Calculated properties

## SnSTe (F-43m), on the lattice of ReSTe
HSEsol results
calculated electronic band gap: 0.00 eV

## V4CdO10 (Amm2), +1.5% uniaxial strain along [001]
r²SCAN results
lattice constant a: 11.28 Å
b lattice parameter: 3.600 Å
lattice constant c: 10.99 Å
theoretical density: 3.543 g/cm3
mean distance to the closest neighbouring atom: 1.759 Å
minimum first-shell distance around Cd: 2.213 Å

## NdCuSn3 (I4mm)
HSE06 results
remark: not the ground state; doubtful
DOS within ~0.2 eV of E_F: 0.392 states/eV per atom
spin polarization P close to the Fermi level: 18.71 %

## Mg2CdZnS4 (P3m1), +2.4% biaxial strain in the (0001) plane, other dimensions held
r²SCAN results
harmonic average of the effective mass of holes over crystal directions: 0.711 m_0
energy difference ΔE with respect to the unstrained lattice: 10.87 meV atom⁻¹
mean in-plane stress σ_∥ (positive = tensile): 3.198 GPa

## BaYb2NiO5 (Immm), +1.5% uniaxial strain along [001]
HSE06 results
remark: 4f levels left out
calculated electronic band gap: 3.39 eV

## Mg3La2O6 (R3m)
PBEsol results
average volume per atom: 15.1 Å³/atom

## BeZnHg4S2Se4 (Cm)
r²SCAN results
E_form: -0.46 eV/atom

## Pb4CdS4Te (I4/m), -0.5% uniaxial strain along [100]
r²SCAN results
remark: doubtful
harmonic average of the effective mass of holes over crystal directions: 0.390 m_0

## NbIr2Al3 (P4/mmm)
PBEsol results
elastic stiffness coefficient c33: 272.8 GPa
elastic stiffness coefficient c44: 138.2 GPa
ν_VRH: 0.269
polycrystalline longitudinal elastic wave velocity v_l: 5.730 km s⁻¹
polycrystalline transverse sound velocity: 3.220 km s⁻¹
Debye temperature (elastic): 438.8 K

## SiO2 (I41/amd), +0.5% uniaxial strain along [100]
r²SCAN results
average volume per atom: 20.0 Å³/atom
expt.: unstrained SiO2 (P3121): volume 12.58 Å³/atom (diffraction)

## ZrFeOs2B2 (Cmmm), spins up-up-down
HSE06 results
calculated electronic band gap: 0.00 eV

## ZnSiO3 (R3c)
SevenNet-0 (machine-learned potential) results
incompressibility: 215 GPa
expt.: ZnSiO3 (ilmenite): bulk modulus 216 GPa (K' assumed 4, static compression XRD)

## EuMnAlIn2 (P4/mmm)
PET-OMat-S (machine-learned potential) results
incompressibility: 58 GPa

## Fe3Co4Ge (P4/mmm)
TM results
calculated electronic band gap: 0.00 eV

## MoRh (P4/mmm), -2.4% biaxial strain in the (001) plane
r²SCAN results
DOS within ~0.2 eV of E_F: 0.519 states/eV per atom
Fermi-surface average of v_F: 7.567 10⁵ m/s
energy difference ΔE with respect to the unstrained lattice: 27.38 meV atom⁻¹
mean in-plane stress σ_∥ (positive = tensile): -13.05 GPa

## NiRh3Co4 (P4mm), -0.75% uniaxial strain along [110]
PBEsol results
DOS within ~0.2 eV of E_F: 1.440 states/eV per atom
spin polarization P close to the Fermi level: -22.16 %
largest atomic spin magnetic moment: 1.660 Bohr magnetons
energy difference ΔE with respect to the unstrained lattice: 0.510 meV atom⁻¹
uniaxial tensile stress (negative in compression): -1.790 GPa